Calculated properties

According to PBEsol, K₃Li₂I₅ (Imm2, No. 44) has an εs of 5.7. At the LDA level, CaIn₂P₂ (R-3m, No. 166) shows a mean atomic volume of 23.4 A^3/atom. Experimentally, CaIn2P2 (P63/mmc) has a volume of 24.39 Å³/atom (90 K, diffraction).